Computed values

When Ba2NdBiO6 (space group C2/m) is calculated with r2SCANh, the ρ is 7.26 g/cc and the ΔE vs. competing phases is -72 meV atom⁻¹.
We ran DFT (r2SCAN) on LiCu4FeO8 (space group No. 12) and found that its formation energy per atom is -0.94 eV per atom.
Measurements on BaFe2O4 (Cmc21) find a volume of 15.40 Å³/atom (diffraction). When barium monoferrite (BaFe2O4) (space group No. 5) is calculated with r2SCAN+U, the atomic volume is 16.4 Å³/atom.
In experiments on Li2Ca (Fd-3m), the volume is 28.94 Å³/atom (diffraction). When Li2Ca (space group No. 191) is calculated with DFT (r2SCAN), the atomic volume is 29.6 Å³/atom.
In the lab, PbSe (Fm-3m) shows a volume of 28.71 Å³/atom (diffraction). When lead monoselenide (PbSe) (space group No. 83) is calculated with r2SCAN+rVV10, the atomic volume is 31.4 Å³/atom.
We ran r2SCAN+U+rVV10 on schafarzikite-type NiSb2O4 and found that its formation energy per atom is -1.43 eV per atom.
When Mn5FeSi2 (space group No. 115) is calculated with DFT (r2SCAN), the formation energy per atom is -0.22 eV per atom.
We ran DFT (r2SCAN) on CsCo2Te2 (space group No. 65) and found that its ρ is 6.02 g/cc, its ΔE vs. competing phases is 93 meV atom⁻¹ and its E_coh per atom is 3.33 eV per atom.
We ran DFT (r2SCAN) on Rb2AgAuF8 (space group No. 69) and found that its ρ is 4.66 g/cc, its ΔE vs. competing phases is 0 meV atom⁻¹ and its E_coh per atom is 3.17 eV per atom.
We ran LDA against the same mixture on SrCuBi (space group No. 194) (compare: mixture) and found that its ΔE_LDA vs. competing-phase mixture is 38 meV atom⁻¹.
When silicon tetrahydride (SiH4) (space group No. 14) is calculated with r2SCAN+rVV10, the total magnetic moment per atom is 0.00 Bohr magnetons per atom.
As measured, ThMn2Si2 (I4/mmm) has a volume of 16.97 Å³/atom (diffraction). We ran r2SCAN+rVV10 on ThMn2Si2 (space group No. 139) and found that its atomic volume is 17.5 Å³/atom.
When Fe2HfBr10 (space group No. 2) is calculated with r2SCAN+rVV10, the energy required to release solid Br is 0.51 eV per Br atom and the first-stage gravimetric bromine release capacity is 7.3 %.
We ran r2SCAN+rVV10 on Ra2PbSn2S5 (space group No. 2) (remark: the crystal is unstable) and found that its reaction energy for loss of solid sulfur is 1.16 eV per S atom.
We ran DFT (r2SCAN) on Sr7Fe2Se10 (space group C2/m) and found that its total magnetic moment per atom is 0.00 Bohr magnetons per atom.
When K4Ag(CO3)2F2 (space group No. 64) is calculated with DFT (r2SCAN), the total magnetic moment per atom is 0.04 Bohr magnetons per atom.
We ran DFT (r2SCAN) on K3Na4Fe2S6 (space group No. 12) and found that its ρ is 2.30 g/cc, its ΔE vs. competing phases is 15 meV atom⁻¹ and its E_coh per atom is 3.43 eV per atom.
We ran hybrid DFT (HSE06) on C4S6 (space group No. 2) and found that its calculated energy gap is 1.41 eV.
When MgMn4Se5 (space group I-4) is calculated with r2SCAN+rVV10, the maximal altermagnetic spin-splitting energy is 0.24 eV, the average AM spin splitting is 0.071 eV and the E(lowest non-altermagnetic order) − E(lowest altermagnetic order) is 2.9 meV per magnetic atom.
When BST 50/50 (BaSrTi2O6) (space group No. 20) is calculated with DFT (r2SCAN), the ρ is 5.22 g/cc and the E_coh per atom is 6.38 eV per atom.
We ran PBEsol+DMFT at 600 K with no U on the anions on BaTcO3 (space group No. 221) (double counting: following, kelvin: 600) and found that its smaller of the magnetic-ion shares of the valence and conduction band edge states in DMFT, taken as 0 when no gap exists or a wide band sets it is 0.0 %.
We ran DFT (r2SCAN) on Sr2TiIrO6 (space group No. 12) and found that its total magnetic moment per atom is 0.10 Bohr magnetons per atom.
When KBa2Te2 (space group No. 129) is calculated with r2SCAN+rVV10, the atomic volume is 50.1 Å³/atom.
We ran DFT (r2SCAN) on MgRhF7 (space group No. 74) and found that its largest site-resolved magnetic moment is 0.96 μB, its μ_0M_s is 0.00 T and its energy gain of the FM state over the most stable alternative spin configuration is -2 meV per magnetic atom.